{"formula": "orthorhombic GeS", "sg": "Pnma", "case": "sheet, 1 layer", "xc": "rev-vdW-DF2", "VBM depth below vacuum [eV]": 5.11, "experiment": "GeS (orthorhombic layered, Pnma): ionisation energy = 5.74 eV (XPS)"}
{"formula": "In2SeS", "sg": "Pmn21", "case": "(100) surface, 8.2 Å film", "xc": "HSE06@PBE", "VBM depth below vacuum [eV]": 6.30}
{"formula": "ordered In₀.₂Ga₀.₈As", "sg": "Imm2", "case": "(100) face, slab thickness = 8.3 Å", "xc": "WC", "VBM depth below vacuum [eV]": 4.92}
{"formula": "ordered Si₀.₅Ge₀.₅", "sg": "P6̄m2", "case": "(112̄0) face, d_slab = 11.7 Å, hydrogen termination", "xc": "DFT-PBE", "VBM depth below vacuum [eV]": 4.46}
{"formula": "ordered GaP₀.₈As₀.₂", "sg": "R3m", "case": "(112̄0) face, slab thickness = 7.8 Å", "xc": "PBE+D3", "VBM depth below vacuum [eV]": 5.19}
{"formula": "rhombohedral elemental bismuth", "sg": "R3̄m", "case": "(112̄0) face, slab thickness = 6.9 Å", "xc": "DFT-PBE", "VBM depth below vacuum [eV]": 4.42}
{"formula": "Hg₃S₂Te", "sg": "P3m1", "case": "(112̄0) face, slab thickness = 8.8 Å", "xc": "DFT-PBE", "VBM depth below vacuum [eV]": 5.34}
{"formula": "thortveitite (scandium pyrosilicate)", "sg": "C2/m", "case": "(110) face, slab thickness = 5.1 Å", "xc": "DFT (LDA)", "VBM depth below vacuum [eV]": 7.23}
{"formula": "hexagonal GdH₃O₃", "case": "(0001) face, slab thickness = 7.2 Å", "xc": "DFT-PBE", "VBM depth below vacuum [eV]": 5.33}
{"formula": "In₂GaPAs₂", "sg": "Imm2", "case": "(010) face, slab thickness = 8.3 Å", "xc": "DFT-PBEsol", "VBM depth below vacuum [eV]": 4.90}
{"formula": "CsAlBr4", "sg": "Pnma", "case": "(001) surface, 5.1 Å film", "xc": "WC", "VBM depth below vacuum [eV]": 6.40}
{"formula": "beta-trilithium antimonide", "case": "(110) face, slab thickness = 4.6 Å", "xc": "DFT-PBE", "VBM depth below vacuum [eV]": 3.48, "experiment": "Li3Sb (α, Na3As type, P63/mmc): ionisation energy = 3.9 eV (photoemissive threshold)"}